First-principles data

With r2SCAN+D4, we obtain for tetragonal CaN4Si2Zn in I-4 a computed smallest direct gap of 3.620 eV.
With DFT-HSE06, we obtain for Cd4SSe3 in Pmn21 (at 3 GPa) a computed smallest direct gap of 1.812 eV.
Calculations on monoclinic O8PtSSe in Cm (biaxially strained by +0.8% in the (010) plane) with rVV10 yield a computed smallest direct gap of 1.770 eV.
With GW (G₀W₀@PBEsol), we obtain for trigonal Pb2SSnTe2 in P-3m1 a computed smallest direct gap of 0.623 eV.
With M06-SX, we obtain for orthorhombic AgCNS in Pnnm a computed smallest direct gap of 3.638 eV.
Measurements on BiSeBr (Pnma) find a smallest direct gap of 1.54 eV (film, room-temperature photoluminescence peak). Calculations on BiSeBr in R3m with HSE06+D3(BJ) yield a computed smallest direct gap of 1.834 eV.
With PBE0+SOC, we obtain for rhombohedral In7P6Sb in R3m a computed smallest direct gap of 0.383 eV.
With DFT (LDA), we obtain for tetragonal ordered Cs1.5Rb0.5Te in P-4m2 (+1.5% biaxial strain in (001), no Poisson relaxation) a computed smallest direct gap of 1.706 eV.